r2SCAN+rVV10 gives the reaction Zr* + TMEDA(g) → Zr(TMEDA)* (TMEDA = tetramethylethylenediamine) at a top Zr atom (originally bonded to 6 F) on β-ZrF4 (100) facet (surface unit cell of 1.54 nm²) (remark: not checked against measurements) a reaction energy ΔE for taking up the ligand of -2.15 eV.
LDA on r2SCAN+rVV10 geometries predicts that a freestanding Al2O3 thin film with (100) surfaces and 6 cation layers derived from the bulk θ structure (C2/m) (2 HF adsorbed per side per 33 Å², (2×1) surface unit cell, indices of the 11.8 × 2.9 × 5.6 Å bulk cell) (remark: not checked against measurements; sensitive to the arrangement of H) has a size of the vacuum-level shift from one face to the other of 0.00 eV.
DFT (r2SCAN) gives cubic Nb [Im-3m, cubic] a unit-cell parameter a of 3.302 Å. In experiments on it, a = 3.301 Å (bcc, 298 K).
collision theory for hard spheres 5 Å across gives the gas-phase reaction HfCpCl3 + Si(O)(OSiH3)2 → Hf(OSiCl(OSiH3)2)CpCl2 (second reactant: a molecular model of a silanone, which is an Si=O; surface modeled: silica) (remark: not checked against measurements; no saddle was found, and the real rate may be far lower) a log10 k∞ at 100 °C (upper limit, k∞ in cm³ molecule⁻¹ s⁻¹) of -9.7, a log10 k∞ at 200 °C (upper limit, k∞ in cm³ molecule⁻¹ s⁻¹) of -9.6, a log10 k∞ at 300 °C (upper limit, k∞ in cm³ molecule⁻¹ s⁻¹) of -9.6 and a log10 k∞ at 400 °C (upper limit, k∞ in cm³ molecule⁻¹ s⁻¹) of -9.5.
DFT (r2SCAN) gives polar orthorhombic (Pca21) Hf0.5Zr0.5O2 with B on 6.25% of the cation sites and compensating vacancies on 1.56% of the O sites (stress-free, one quasi-random Hf15Zr15B2O63 cell, uniform polarization reversal through the tetragonal structure) (remark: not checked against measurements; the tetragonal structure is distorted) an activation barrier for ferroelectric switching of 91.0 meV per formula unit, a ΔE between final and initial polarization states, E_final − E_initial, with dopants kept on their original sites of 13.1 meV per formula unit and a spontaneous polarisation along c, taken as half the switched charge of 44.3 μC cm⁻².
PBE0-D3(BJ)/SMD//B3LYP-D4 gives the aqueous reaction of the HF2⁻ ion with Al(OH)2(H2O)–OSi(OH)3 (a molecular model of aluminum silicate) to cleave the Al–O linkage (3 extra explicit H2O, [etchant] = 1 M, incoming ligand coordinates to the metal first) (remark: this method missed its lab check; includes the metal's uptake of water; the metal may hold too few waters; forms with a further bridge, which can be much lower, were left out) a third-intermediate free energy relative to infinitely separated reactants (non-water ligand added to the metal, bond still intact, T = 25 °C) of -44.1 kJ mol⁻¹ and a Gibbs free energy of the product complex relative to the separated reactants at 25 °C of -66.8 kJ mol⁻¹.
PBEsol (partly with r2SCAN force constants) + T-matrix and Boltzmann transport predicts that the silicon monovacancy (V_Si) in zinc-blende SiC (q = +2, defect density 1×10²⁰ cm⁻³, without phonon-carrier scattering) (remark: the same calculation in r2SCAN missed its lab check on dopants that give free carriers; the defect's scattering is probably a little low; may not be converged in the phonon mesh; the change in the bonds probably reaches beyond the atoms calculated; rough, as its electronic state depends on the k-points; a lower structure may have been missed; this charge state may not be the stable one; sensitive to a small gap between the defect's levels) has a 300 K lattice thermal conductivity with phonon MFPs boundary-limited to 20 nm of 25.9 W/mK, a 300 K lattice thermal conductivity with phonon MFPs boundary-limited to 100 nm of 50.0 W/mK and a 300 K lattice thermal conductivity with phonon MFPs boundary-limited to 1000 nm of 80.4 W/mK.
ωB97M-V/C-PCM//B3LYP-D4 with no outer waters gives the reaction [Co(CH2N5)(H2O)5]⁺ + CH2N5⁻ ⇌ [Co(CH2N5)2(H2O)4] + H2O in water (ligand, in any protonation state: 5-aminotetrazolate) (remark: the same calculation in ωB97M-V/SMD missed its lab check) a log₁₀ K_bind (25 °C) of 6.4.
rev-vdW-DF2 gives MoF4 adsorbed on Mo(110) an adsorption-induced change in zero-point energy of 0.05 eV, a Bader charge on the adsorbate (net) of -1.40 e, a Δφ on adsorption at 1.12 nm² per adsorbate of 0.02 eV and a largest harmonic frequency of the adsorbed species of 507 cm-1.
r2SCAN+rVV10 predicts that a full inhibitor layer of butyltrihydroxysilane (bound by Si(nBu)(OH)3 → SiC4H11O3* + ½ H2) on bare (0001) face of ruthenium (A = 1.57 nm², θ = 5.1 molecules nm⁻²) (remark: some protons have moved) has an average length of the O–Ru bonds anchoring the molecules to the surface of 2.19 Å, a mean Q_Bader of a molecule's largest adsorbed fragment of -0.58 e and a Δμz of the cell relative to the uninhibited surface, with z along the outward normal and positive meaning positive end outward of 1.47 e Å.
RPBE on rescaled r2SCAN geometries predicts that a freestanding NW (wire axis ∥ [100], D = 0.49 nm) of tetragonal NbP (niobium phosphide) [I41md, tetragonal] (4-atom Nb2P2 repeat unit) has a calculated electronic band gap of 0.20 eV. In experiments on undoped NbP (non-centrosymmetric tetragonal, I41md), the band gap is 0 eV (metallic, no gap).
LAK + Landauer transport gives the bcc Mo(110) / one sheet of 2H-MoS2 / bcc Mo(110) junction (listed from the bottom up, matched at 6:5:6 surface cells, strained by up to 1.5%, each crystal's close-packed rows turned from the last one's by 19° then 19°, taking the sheet's zigzag rows) (remark: the same calculation in r2SCAN missed its lab check on sharp joins of pure metals; an idealized interface) a resistance-area product of 2.44 fΩ m², a mean electron reflection probability of 72.8 % and a Landauer G/A of 0.2981 ×10¹⁵ S/m².
TASK gives V_O near the a-Al2O3/a-In3GaZn2O8 interface (5.2 Å deep in the a-Al2O3 layer measured from interface 1, bonded to 4 Al) (remark: one site in one model; shallow levels aren't counted; a nearby site is lower; a lower state of another sort isn't counted; a lower structure may be missing) a stable charge state across the a-In3GaZn2O8 band gap of 2 e.
hybrid DFT (HSE06) gives Ni on Hf's site in monoclinic HfO2 [P21/c] (charge -2, spin 1, about C1 symmetry, nucleus: O with 3 Hf at 2.10 to 2.18 Å and 1 Ni at 2.29 Å, 2.29 Å from the atom with the most spin) a ¹⁷O principal hyperfine coupling constant (smallest in magnitude) of -8.75 MHz, a ¹⁷O A-tensor eigenvalue of intermediate magnitude of -8.78 MHz, a principal component of A(¹⁷O) with the largest absolute value of -16.3 MHz and a core-polarisation term of the isotropic ¹⁷O HFCC of 1.34 MHz.
DFT (PBEsol) gives Hf-doped SrTiO3 perovskite (1 Hf replacing Ti per 4 f.u.) (stress-free, space group P1, pseudocubic axes a ≤ b ≤ c, single domain at 0 K and fixed strain) (remark: the same calculation in r2SCAN+rVV10 missed its lab check; functionals disagree over twofold along one direction; the cell is polar, so this may be a frozen ferroelectric's response; omits the quantum motion that keeps real SrTiO3 non-polar) a lowest principal static k-value of 52.5, a second-largest eigenvalue of the total (electronic + ionic) dielectric tensor of 112 and a largest principal component of the total (electronic + ionic) static dielectric tensor of 128.
scalar-relativistic r2SCAN gives the isolated neutral P–Ge diatomic system (lowest-lying state found, measured from the free-atom dissociation limit) (remark: not checked against measurements) an interaction energy at a separation of 1.8 Å of -2.325 eV and an interaction energy at a separation of 2 Å of -3.252 eV.
HSE06 on r2SCAN geometries gives an O atom (bonded to 2 In and 1 Ga; 3.02 Å from the defect) at an O vacancy holding two H (charge +2; as one H on metal and a hydroxyl; the missing O was bonded to 2 In and 2 Zn; nearest metals Zn at 1.9 Å, Zn at 2.0 Å, In at 2.3 Å, In at 2.7 Å and Ga at 3.5 Å) in underdense amorphous InGaZnO4 of density 5.24 g/cm³ (remark: such values missed their lab check; a learned potential made the glass) an oxygen-17 quadrupolar coupling C_Q of 5.14 MHz.
DFT (PBEsol) predicts that the asymmetric 21.8° grain boundary (1 -5 3)/(1 -17 5) (Σ21) in fcc Al (remark: not checked against measurements; sensitive to the k-points) has an excess energy of the grain boundary per unit area of 0.47 J/m².
hybrid DFT (HSE06) gives Li on Ga's site next to a vacancy of N in wurtzite GaN [P63mc] (in its lowest form at each charge) (remark: not checked against measurements) a formation energy relative to the unstrained crystal at -1.5% hydrostatic volume strain, charge -1, Fermi energy at the valence band edge of -51 meV, a formation energy relative to the unstrained crystal at +1.5% hydrostatic volume strain, charge -1, Fermi energy at the valence band edge of 30 meV, a strain-induced shift in formation energy under -2% in-plane biaxial strain on (001), q = -1, EF = E_VBM of -306 meV, a strain-induced shift in formation energy under +2% in-plane biaxial strain on (001), q = -1, EF = E_VBM of -19 meV, a formation enthalpy change of the defect in charge state -1 with uniaxial loading along [100] to -1% strain, preferred orientation, Fermi energy at the valence-band edge of -80 meV and a formation enthalpy change of the defect in charge state -1 with uniaxial loading along [100] to +1% strain, preferred orientation, Fermi energy at the valence-band edge of -9 meV.
PBEsol + Kubo-Greenwood predicts that randomly located aluminum vacancy defects (V_Al) in tetragonal intermetallic TiAl [P4/mmm, tetragonal] (12% of Al sites, equivalent to 5.9 per 100 total lattice sites, no thermal vibrations, isotropic average) (remark: not checked against measurements) has an electrical resistivity in the T → 0 limit of 42.5 μΩ-cm and a residual resistivity per unit defect concentration of 7.2 μΩ cm per % of sites.
ωB97M-V//ωB97X-D3(BJ) predicts that the gas-phase dissociation BH2(tBu)⁺ (rearranged) → BH2⁺ + tBu (remark: not checked against measurements) has an energy change on dissociation at 0 K of 3.17 eV.
ωB97M-V//ωB97X-D3(BJ) gives anion dissociation (NiHI⁻ → NiI + H⁻, gas phase) (remark: not checked against measurements) an energy change on dissociation at 0 K of 4.10 eV.
r2SCAN + Landauer transport gives the fault with a displacement of approximately [0.59 -0.59 0.59] that started as the 1/2[1 -1 1] antiphase boundary on the (1 2 1) plane of CsCl-type RuAl (remark: this method missed its lab check on pure metals' clean boundaries; it slid to another displacement vector as it relaxed) a resistance-area product of 1.19 fΩ m², a mean electron reflection probability of 61.9 % and a Landauer G/A of 0.5205 ×10¹⁵ S/m².
r2SCAN with HSE06 band edges gives a Mo interstitial defect (Mo_i) in A-type La2O3 (growth conditions chosen to minimise the dopant's formation energy, Mo chemical potential 0 eV referenced to the element) (remark: a lower state may be missing; not checked against measurements) a formation energy (charge +3, Fermi level at VBM) of -4.99 eV, a formation energy (charge +2, Fermi level at VBM) of -2.02 eV, a formation energy (charge +1, Fermi level at VBM) of 0.99 eV, a formation energy (charge 0, Fermi level at VBM) of 4.93 eV and a formation energy with the Fermi level at midgap of 2.94 eV.
r2SCAN+rVV10 gives wurtzite-structure Al0.75Sc0.25N with 6.25% cation-site occupancy by hafnium and 2.08% charge-compensating metal-site vacancies ((0001) thin film under 0% biaxial strain, one quasirandom Al32Sc12Hf3N48 supercell) a volume per cation of 22.86 Å^3, a c/a lattice parameter ratio of 1.505, an average internal parameter u of 0.4040 and a (σxx + σyy)/2 with z along the plane normal, tensile positive of 0.0 GPa.
ωB97M-V/SMD//B3LYP-D4 predicts that the aqueous cleavage of the Si-N bond of Si(CH3)2(NH2)-NHSiH3 (a cluster model of SiCN) by water (3 further explicit waters, in pure water, direct path with no adduct) (remark: this method missed its lab check) has an E_elec(RC) rel. to isolated reactants of -32.7 kJ mol⁻¹, an electronic energy of the transition state relative to the separated reactants (Si-O forms, Si-N breaks and H transfer) of 65.5 kJ/mol and an Eel(product complex) − Eel(separated reactants) of -66.0 kJ mol⁻¹.
PBEsol at r2SCAN's lattice predicts that interstitial H in diamond cubic Si [Fd-3m] (charge -1, C3v symmetry, local vibrational mode: the highest of 2, mainly a stretch of Si-H) (remark: may depend on the cell's size and k-points; rough, as the stretch pulls hard on its neighbours) has a harmonic frequency of 927 cm-1.
rev-vdW-DF2 with HSE06 band edges gives a La atom occupying a Ge lattice site (La_Ge) in triclinic ordered GeSe0.75S0.25 [P-1, triclinic] (ordered alloy, 2i site coordinated by 1 S and 2 Se, average bond length 2.53 Å, elemental reservoirs) (remark: not converged with the cell's size; not checked against measurements) a formation energy with the Fermi level at midgap of -3.71 eV and a thermodynamically stable charge state at EF = E_VBM + Eg/2 of 1 e.
r2SCAN + Boltzmann transport with a constant mean free path predicts that HfCo3B2 [P6/mmm] (r2SCAN structure) (remark: this method missed its lab check; the lattice has imaginary phonons at 295 K in one or more functionals; the bands' parts of the mean Hall coefficient nearly cancel, so unequal scattering could change even its sign; so anisotropic that a polycrystal's value can lie far from the mean) has an apparent carrier concentration from the magnitude of the mean Hall coefficient at 295 K of 10.0 ×10²² cm⁻³ and a Hall-effect mobility at 295 K per nm of carrier mean free path of 0.523 cm² V⁻¹ s⁻¹.
HISS gives interstitial H near the interface of SiO2 on the polar faces of 4H-SiC (4.6 Å into the 4H-SiC from interface 1, the Si face, (0001), of 4H-SiC against SiO2, bonded to 1 C + 1 Si at charge +1, bonded to 3 Si at charge -1) (remark: one site in one model; shallow levels aren't counted; its depth differs with its charge) a stable charge state in the p-type limit (EF at the top of the 4H-SiC valence band) of 1 e and a q at EF = E_CBM (4H-SiC) of -1 e.
DFT (PBEsol) gives Zr-doped rutile TiO2 (1 Zr replacing Ti in 8 formula units) ((001)-oriented film under +2% biaxial strain, space group P1, axes of the ideal rutile cell with a ≤ b) (remark: not checked against measurements) a unit cell parameter a of 4.727 Å, a b-axis length of 4.727 Å, a length of lattice vector c of 2.951 Å, a V/f.u. of 32.96 Å^3 and a largest departure of a unit-cell angle from 90° of 0.8 deg.
PW6B95-D3(BJ)//ωB97X-D3(BJ) gives the gas-phase reaction HF + Si(OH)(OSiH3)3 → H2O + SiF(OSiH3)3 (second reactant: a molecular model of a lone silanol; surface modeled: silica) (remark: not checked against measurements) an enthalpy change from reactants to products at 298 K of -41.1 kJ mol⁻¹.